| crystal | symmetry | case | method | remark | result | experiment |
|---|---|---|---|---|---|---|
| orthorhombic cadmium diarsenide (CdAs<sub>2</sub>) | Pna2<sub>1</sub> | - | HSE06 hybrid DFT | - | calculated minimum vertical band gap 1.625 eV | - |
| monoclinic HfZr<sub>3</sub>Se<sub>12</sub> | Cm | +3% strain along the [010] axis, no transverse cell relaxation | rVV10 | - | calculated minimum vertical band gap 0.622 eV | - |
| rhombohedral BaLaBiZrO<sub>6</sub> | R3 | - | HSE06 hybrid DFT | - | calculated minimum vertical band gap 4.950 eV; median optical excitation energy 9.137 eV | - |
| ZnInSbTe | R3m | on the lattice of ZnInAsTe | r2SCAN meta-GGA | - | calculated minimum vertical band gap 0.982 eV | - |
| trigonal ScGaAl<sub>2</sub>O<sub>6</sub> | P-3m1 | +3% strain along the [0001] axis, no transverse cell relaxation | PBE0 | - | calculated minimum vertical band gap 5.736 eV | - |
| tetragonal CaBaTi<sub>2</sub>O<sub>6</sub> | P4mm | - | r²SCAN0 | - | calculated minimum vertical band gap 4.963 eV | - |
| ZnS | P63mc | at 5 GPa | HSE06 hybrid DFT | - | calculated minimum vertical band gap 3.683 eV | ZnS (β, F-43m) at ambient pressure: band gap = 3.66 eV |
| monoclinic Cd<sub>4</sub>Se<sub>3</sub>Te | Cm | (100) plane strained biaxially by +2.4%, remaining dimensions unchanged | DFT (PBEsol) | - | calculated minimum vertical band gap 0.274 eV | - |
| MgHg4S5 | P3m1 | P3m1 order with 10% unlike pairs | optB88-vdW | doubtful: the gap is so narrow that the bands may be crossed or inverted | calculated minimum vertical band gap 0.048 eV | - |
| monoclinic Cd<sub>5</sub>Hg<sub>2</sub>STe<sub>6</sub> | Cm | - | B3LYP | - | calculated minimum vertical band gap 1.129 eV | - |
| rock-salt CaO | Fm-3m | -1.2% biaxial strain in the (110) plane | HSE06 hybrid DFT | - | calculated minimum vertical band gap 5.671 eV; harmonic mean of the directional hole effective masses 0.871 mₑ; strain energy E<sub>s</sub> 3.164 meV per atom; half-trace of the in-plane stress tensor (compression negative) -3.107 GPa | unstrained CaO (Fm-3m): smallest direct gap = 7.08 eV (assigned to Γ though others put the least direct gap at X, at an unstated temperature) |
| rhombohedral InGa<sub>6</sub>P<sub>3</sub>As<sub>4</sub> | R3m | - | DFT (PBEsol) | - | calculated minimum vertical band gap 0.596 eV | - |
| monoclinic LaYTa<sub>2</sub>O<sub>8</sub> | P2 | shear strain of +2.4% between the [010] and [001] directions | DFT (PBEsol) | - | calculated minimum vertical band gap 4.121 eV | - |
| tetragonal Cd<sub>3</sub>S<sub>2</sub>Se | P-4m2 | - | PBEsol0 | - | calculated minimum vertical band gap 2.321 eV | - |
| monoclinic C<sub>10</sub>H<sub>6</sub>O<sub>6</sub> | C2/c | - | HISS | - | calculated minimum vertical band gap 3.558 eV | - |
| rhombohedral InGa<sub>2</sub>Al<sub>3</sub>Sb<sub>6</sub> | R3 | - | DFT-LDA | - | calculated minimum vertical band gap 0.367 eV | - |
| trigonal In<sub>7</sub>GaSe<sub>4</sub>S<sub>4</sub> | P3m1 | pressurized to 0.5 GPa | GW (G0W0 from PBEsol) | - | calculated minimum vertical band gap 1.315 eV | - |
| tetragonal Li<sub>4</sub>UO<sub>5</sub> | I4/m | (001) plane strained biaxially by +2.25%, remaining dimensions unchanged | N12 | - | calculated minimum vertical band gap 2.051 eV | - |
| monoclinic Ba<sub>2</sub>ScBiO<sub>2</sub>Te<sub>3</sub> | Cm | - | TASK | - | calculated minimum vertical band gap 2.783 eV | - |
| tetragonal SnCl<sub>2</sub>F | I4/mmm | pressurized to 4 GPa | GLLB-SC | - | calculated minimum vertical band gap 2.594 eV | - |
| trigonal RhC<sub>6</sub>N<sub>6</sub>H<sub>3</sub> | P-31m | - | HSE06 hybrid DFT | - | calculated minimum vertical band gap 7.113 eV; harmonic mean of the directional hole effective masses 2.697 mₑ | - |
| rhombohedral lanthanum yttrium oxide (LaYO<sub>3</sub>) | R-3 | - | DD-PBE0 | - | calculated minimum vertical band gap 6.652 eV | - |
| cubic MgZn<sub>3</sub>Se<sub>4</sub> | P-43m | - | evGW@r²SCAN | - | calculated minimum vertical band gap 3.168 eV | - |
| indium vanadate-III | - | +1% equibiaxial strain in (001) | r²SCAN+rVV10 | - | calculated minimum vertical band gap 3.677 eV | - |